DFT results

compound, space group, system, functional, remark, result, lab value
Hf6CN5, R-3, "neutral C-on-N antisite (site 2 of 3), 48-atom cell", HISS, -, density of states within about 0.4 eV of the Fermi energy 0.169 states/eV per atom, -
TaMn4Rh, F-43m, "Ni substituting for Rh, 1 in 4", PBEsol, "doubtful: the average over energy may be far from the value at the Fermi level itself, and can even change the other way", density of states within about 0.4 eV of the Fermi energy 1.281 states/eV per atom, -
Fe2NiAs, I4/mmm, -, LDA, -, density of states within about 0.2 eV of the Fermi energy 0.507 states/eV per atom; average vF 3.733 10⁵ m/s; spin polarization near EF -16.19 %; highest spin magnetic moment among all atomic sites 2.665 Bohr magnetons, -
TiNiGe, P4/nmm, "neutral Ti-on-Ni antisite, 24-atom cell", HSE06, -, density of states within about 0.4 eV of the Fermi energy 0.410 states/eV per atom, -
ordered Sn₂Cd₀.₅Hg₀.₅SeTe₂, No. 5, -, PBEsol, -, density 7.178 g cm⁻³; average nearest-neighbour interatomic distance 2.959 Å; unit-cell edge length a 7.438 Å; b-axis lattice constant 12.91 Å; unit-cell edge length c 7.403 Å; conventional-cell β 108.5 deg, -
Ta₃Zr₂Ge₄, No. 14, "(010) facet, 3.5 Å slab", r2SCAN, -, electron work function 4.1 eV, -
Rh₈W, No. 139, "(100) facet, 8.1 Å slab", PBEsol, -, surface energy per unit area 2.9 J m⁻², -
Zn₆VTi, No. 187, "neutral missing zinc atom (Va_Zn) (site 2 of 2), 24-atom host supercell", PBEsol+DMFT, -, maximum long-time d-shell magnetic moment in the paramagnetic phase 2.485 Bohr magnetons; max. instantaneous d moment 3.060 Bohr magnetons, -
InCuPdTi, No. 216, -, PBEsol, without LO-TO splitting, highest-frequency Γ mode without LO–TO splitting 203 cm⁻¹, -
TiWSi, Pnma, "Nb substituting for Ti, 1 in 8", r2SCAN, -, substitutional energy 0.4 eV, -
ordered ZnS₀.₁₂₅Se₀.₈₇₅, No. 1, "neutral missing zinc atom (v_Zn) (site 4 of 6), 32-atom host supercell", r2SCAN+rVV10, "doubtful: the moment doesn't fit the electron count, so bands are partly filled on this k-mesh", net spin magnetization integrated over the cell 0.616 Bohr magnetons; highest spin magnetic moment among all atomic sites 0.141 Bohr magnetons, -
MoV₂Nb₈, No. 12, "(001) facet, 10.6 Å slab", r2SCAN, -, calculated band gap 0.0 eV, -
magnetite (triiron tetraoxide), No. 227, "substitutional chlorine on the oxygen site (Cl_O), on 1 of 16 sublattice sites", PBEsol, "doubtful: the cells may be in different spin or electronic states, so their differences needn't come from the stated change", substitutional energy 3.4 eV, -
HfGaAl, P4/nmm, "(100) surface, 9.6 Å film", OFR2, -, electron work function 4.2 eV, -
Au₂SrP, No. 119, -, r2SCAN, -, second-order elastic constant C13 45.65 GPa; second-order elastic constant C33 134.9 GPa; second-order elastic constant C44 6.83 GPa; Hill-averaged Poisson ratio 0.380, -
TaVPt2, C2/m, -, r2SCAN+D3(BJ), -, density of states within about 0.4 eV of the Fermi energy 0.784 states/eV per atom; energy relative to the composition-weighted average of VPt and TaPt in their Pmma forms -6.889 meV atom⁻¹, -
RhIr₃, No. 12, "neutral missing iridium atom (v_Ir) (site 3 of 3), supercell size: 32 atoms, chemical potential limit: Ir-rich", r2SCAN+SOC, doubtful: it includes the strain energy of another functional's geometry, defect formation enthalpy ΔHf 1.8 eV, -
zinc telluride, No. 166, "two-dimensional crystal, layer number N = 1", HSE06+D3, -, calculated band gap 1.9 eV, bulk ZnTe (F-43m): band gap = 2.26 eV
gallium monosulfide, No. 166, "substitutional molybdenum on the gallium site (Mo_Ga), on 1 of 14 sublattice sites", r2SCAN+D3(BJ)-ATM, -, calculated largest energy gap near the Fermi level 0.713 eV; calculated energy separation between the highest filled and lowest empty states 0.000 eV, "GaS (3-layer polytype, R-3m): band gap = 2.55 eV (film, room-temperature photoluminescence)"
Sn₂Ti₆ZrSi₂, No. 160, -, r2SCAN, -, atomic volume 18 Å³ per atom, -
Al₃In₃P₅As, No. 1, "neutral missing phosphorus atom (v_P) (site 4 of 5), 24-site supercell, all Δμ = 0 relative to the elemental phases", AM05, doubtful: it includes the strain energy of another functional's geometry, defect formation enthalpy ΔHf 3.1 eV, -
SnGeTe₃, No. 162, "two-dimensional crystal, thickness of 3 layers", rVV10, -, density of states within about 0.2 eV of the Fermi energy 0.429 states/eV per atom, -
Mg2BrI3, Pm, "sheet, 3 layers", TASK, -, VBM depth below vacuum 6.8 eV, -
NiTiHf, No. 62, -, PBEsol, -, formation energy from the elements -0.3 eV/atom, -
VNbTa₄N₆, No. 174, "neutral vanadium antisite on the tantalum site (site 3 of 3), 36-atom host supercell", r2SCAN, -, density of states within about 0.4 eV of the Fermi energy 0.178 states/eV per atom, -
CaZr4Zn5, P4/mmm, "(110) surface, 9.5 Å film", PBEsol, -, density of states within about 0.2 eV of the Fermi energy 0.885 states/eV per atom, -
Ce₂N₂Se, No. 164, "(101̄1) facet, 15.1 Å slab", TASK, -, electron affinity 0.9 eV, -
ordered Mg₀.₅Zn₀.₅Se₀.₁₂₅Te₀.₈₇₅, No. 25, -, BLYP, -, mh* (harmonic average over directions) 0.308 mₑ, -
β-tellurium(I) iodide, -, -, HSE06+D3(BJ), -, calculated largest energy gap near the Fermi level 1.348 eV; calculated energy separation between the highest filled and lowest empty states 1.348 eV, "band gap = 0.78 eV (β, single crystal, thermal gap from conductivity, electrical conductivity vs temperature)"
manganese aluminum, No. 51, -, PET-OMat-S (machine-learned potential), -, atomic volume 13 Å³ per atom, -
Ni₂ZrSi₂, No. 139, "substitutional copper on the nickel site (Cu_Ni), on 1 of 10 sublattice sites", r2SCAN, -, density of states within about 0.4 eV of the Fermi energy 0.517 states/eV per atom, -
SnMgSr, No. 62, "(100) facet, 4.0 Å slab", SCAN+rVV10, -, electron work function 3.2 eV, -